Simulation summary

1. monoclinic Br2CaH4S2 [#12]: HSE06 (remark: without LO-TO splitting) top zone-centre optical mode 2656 1/cm
2. trigonal AgBr6GeTl [#149]: SevenNet-l3i5 (machine-learned potential) wavenumber of the lowest-lying optical phonon at the Brillouin zone centre (negative if imaginary) 15.59 1/cm
3. monoclinic GeLa2PTe2Y2 [#10]: HSE06 vL (polycrystal) 4.540 km s⁻¹, speed of sound (shear waves, polycrystal) 2.644 km s⁻¹, Debye temperature from elastic wave velocities 283.8 K
4. 3R-moly disulfide [#160]: LDA V/N 16.9 Å3/atom [expt.: volume = 17.61 Å³/atom (diffraction)]
5. orthorhombic barium molybdate(VI) [#63]: PBEsol bulk elastic modulus 40 GPa [expt.: BaMoO4 (scheelite, I41/a): bulk modulus = 56 GPa (high-pressure synchrotron powder X-ray diffraction)]
6. BaPdCuGa [R3m]: SCAN+rVV10 V/N 22.8 Å3/atom
7. orthorhombic AsFO [#33], ε_[001] = +3%, uniaxial: r²SCAN+D3(BJ) distance from oxygen to the furthest atom in its first coordination sphere 1.801 angstrom, mean transverse strain ε_trans -0.825 %
8. monoclinic CdPb3SSe3 [#8]: GLLB-SC (remark: doubtful) electron band mass 0.22 m_0
9. cubic CdPt3 [#221], ε_biax = +0.8% in the (001) plane: GAM V/N 16.9 Å3/atom
10. rhombohedral Mo6Ti [#166]: HSE12s DOS within ~0.2 eV of EF 0.418 states/eV per atom
11. monoclinic Pt2ScSi2 [#12]: PBEsol DOS within ~0.2 eV of EF 0.330 states/eV per atom, polycrystalline shear modulus in the Voigt-Reuss-Hill approximation 64.00 GPa, aggregate Young's modulus Y (VRH) 170.7 GPa, orientationally averaged unscreened plasma frequency 4.599 eV, directionally averaged resistivity–mean free path product 16.04 10⁻¹⁶ Ω m², Voigt-Reuss-Hill Poisson ratio ν_VRH 0.333
12. orthorhombic Sn2Zr [#63]: LDA (remark: doubtful: it includes the strain energy of another functional's geometry) formation energy per atom -0.50 eV atom⁻¹
13. rhombohedral aluminium monotelluride [#160], pressurized to 6 GPa: r²SCAN+D3(BJ) V/N 26.9 Å3/atom
14. trigonal Cd2MgS2Te [#156]: HSE06 V/N 27.7 Å3/atom
15. cubic Au2CdY [#225]: HSE06 calculated bandgap 0.00 eV
16. Cs2WO4 [I-42m]: rMGGAC electron band mass 0.66 m_0